First-principles data

Crystal, Space group, System, Functional, Remark, Result, observed
zinc-blende indium phosphide, F-43m, "(110) surface plane, 12.5 Å film", DFT (r2SCAN), -, ionisation energy 5.4 eV, "ionisation energy = 5.69 eV ((110) face, photoelectric threshold)"
Cu₂NI, C2, -, DFT (PBEsol), -, average volume per atom 19 A^3/atom, -
HfSn₂S₄Se₂, Cm, "2D sheet, 1 layer", PBE+D3(BJ), -, E_form -0.7 eV per atom, -
Ga₃As₂Sb, P3m1, "(11-20) surface plane, 8.2 Å film", DFT (r2SCAN), doubtful: it includes the strain energy of another functional's geometry, surface energy γ 0.6 J/m2, -
MgHg2Te3, I-4m2, "(100) surface, 6.9 Å film", DFT (PBEsol), -, calculated minimum direct band gap 1.058 eV, -
Ga₂NAs, P3m1, -, DFT (PBEsol), -, lattice parameter a 3.572 Å; c-axis length 6.028 Å, -
3C-silicon carbide, F-43m, "(110) surface plane, 18.6 Å film, hydrogen-capped", vdW-DF, -, ionisation energy 5.4 eV, -
B1 silver chloride, -, "Ag-site Cu, 1 in 16", DFT (LDA), doubtful, substitution energy E_sub 0.3 eV, -
WMo, -, "(100)-oriented film, about 8 Å thick, with Ta for the outermost Mo", DFT (PBE), -, nearest-neighbor distance averaged over all atoms 2.673 Å; separation of the outermost nuclei along the surface normal 6.382 Å; substituent–host nearest-neighbor distance in the film 2.744 Å, -
Fe2P-type Pt₂Ge, -, -, DFT (PBE), -, density of states within about 0.2 eV of the Fermi energy 0.221 states/eV per atom, -
Si7Ge, P-43m, -, DFT (LDA), -, calculated energy band gap 0.4 eV, -
ScInAl₂N₄, P3m1, -, PET-OMat-S+D3(BJ) (machine-learned potential), -, E_form -1.1 eV per atom, -
beta-platinum(II) iodide, -, "(001) surface plane, 6.7 Å film", DFT (LDA), doubtful: it includes the strain energy of another functional's geometry, surface energy γ 0.6 J/m2, -
tungsten phosphide, I4₁md, "(100) surface plane, 8.0 Å film", DFT (PBEsol), -, calculated energy band gap 0.0 eV, "bulk WP (B31, Pnma): band gap = 0 eV (a metal, no gap)"
Hg₄S₂SeTe, Cm, "(010) surface plane, 10.8 Å film", DFT (PBEsol), -, calculated minimum direct band gap 0.438 eV, -
YPt₂Si₂, P4/nmm, -, DFT (PBEsol), "doubtful: the average over energy may be far from the value at the Fermi level itself, and can even change the other way", density of states within about 0.4 eV of the Fermi energy 0.454 states/eV per atom, -
TaSnSe₄, P-3m1, "Ta-site Nb, 1 in 4", PET-OMat-S (machine-learned potential), doubtful: it includes the strain energy of another functional's geometry, substitution energy E_sub -0.1 eV, -
CuPt-ordered In₂SbAs, -, -, DFT (PBEsol), -, lattice parameter a 4.462 Å; c-axis length 21.87 Å; calculated density 5.633 g/cm^3; nearest-neighbor distance averaged over all atoms 2.686 Å; shortest nearest-neighbor distance 2.636 Å, -
Ti₂Cl₃Br₃, R3, -, MACE-MPA-0 (machine-learned potential), doubtful: it includes the strain energy of another functional's geometry, E_form -1.6 eV per atom, -
HfTa₂Ge₆, C222, -, DFT (r2SCAN), -, average volume per atom 16 A^3/atom, -
Ga₃AlP₂As₂, Cm, "(010) surface plane, 9.8 Å film", DFT (PBE), -, E_vac − E_CBM 4.4 eV, -
W₃Ge₂Si₄, C2/m, "(001) surface plane, 18.0 Å film", DFT (PBE), -, density of states within about 0.2 eV of the Fermi energy 0.390 states/eV per atom, -
Pb₃ZrTi₂O₉, Cmm2, "neutral Ti vacancy, 30-atom cell, from the pure elements", DFT (PBEsol), -, defect formation enthalpy ΔH_f 13.1 eV, -
Sr₂Pt₂Cd, Immm, -, MACE-MPA-0 (machine-learned potential), -, E_form -0.8 eV per atom, -
NbS2, -, "neutral Nb vacancy in a sheet, 36-atom cell", DFT (PBE), doubtful, density of states within about 0.4 eV of the Fermi energy 0.641 states/eV per atom, -
vacancy-ordered double perovskite cesium tellurium chloride, -, "(111) surface plane, 6.0 Å film", DFT (PBE), -, ionisation energy 6.3 eV, -
Hf₃ZrO₈, Amm2, "Hf-site Nb (site 1 of 2), 1 in 6", rSCAN, -, calculated widest band gap in the vicinity of the Fermi level 3.317 eV; calculated E_LUMO − E_HOMO 0.364 eV, -
hexagonal rhenium diboride, -, "neutral O interstitial, 24-atom cell", DFT (PBEsol), -, max. displacement of host atoms 0.481 Å, -
NaLiPtH₄, I-4m2, -, DFT (PBE), -, calculated density 4.681 g/cm^3; nearest-neighbor distance averaged over all atoms 1.866 Å; lattice parameter a 5.064 Å; c-axis length 6.337 Å; mean Na–neighbor distance (8 nearest neighbors) 2.394 Å; mean Li–neighbor distance (8 nearest neighbors) 2.394 Å, -
HfSnS₂Se₂, C2/m, -, PBE+D3(BJ), -, E_form -0.9 eV per atom, -
Mg₂Ti₃O₈, P6₃mc, -, DFT (PBEsol), -, lattice parameter a 5.912 Å; c-axis length 9.353 Å, -
MoWTe₄, C2/m, "2D sheet, 1 layer", PBE0@PBE, -, calculated energy band gap 2.2 eV, -